In the lab, unstrained MoTe2 (P63/mmc) shows a band gap of 1.0 eV (indirect, bulk). With HSE06, we obtain for 2H-MoTe2 (+2% uniaxial deformation along [11-20], cell otherwise fixed) a calculated energy gap of 1.18 eV.
Calculations on YGa3N4 (Pmm2) with HSE06 yield a calculated energy gap of 2.58 eV.
Measurements on SrS (Fm-3m) find a band gap of 4.1 eV. Calculations on SrS (No. 160) with HSE06 yield a calculated energy gap of 3.57 eV.
Calculations on MoRuIrO6 (No. 156) with HSE06 yield a calculated energy gap of 0.00 eV.
Calculations on Rb2CuAuC4 (Pmmm) (at 1 GPa) with evGW@r2SCAN yield a calculated energy gap of 3.60 eV.
With r2SCAN, we obtain for MnNi2 (No. 227) (remark: not the ground state) a calculated energy gap of 0.00 eV.
With rSCAN, we obtain for NbCu2 (No. 191) a calculated energy gap of 0.00 eV.
Calculations on CuSiNS (No. 186) with HSE03 yield a calculated energy gap of 0.00 eV.
With BEEF-vdW, we obtain for MgLuZn (No. 189) (fixed MgLaZn cell) a calculated energy gap of 0.00 eV.
With HISS, we obtain for HfTa2W3C6 (No. 123) (fixed HfTa2Nb3C6 cell) a calculated energy gap of 0.00 eV.
With DD-RSH-CAM, we obtain for Y2In2Se5S (No. 8) (uniaxial [001] strain of -4.5%) a calculated energy gap of 1.48 eV.
With HSEsol, we obtain for Mg2SiGePSb3 (No. 1) a calculated energy gap of 1.20 eV.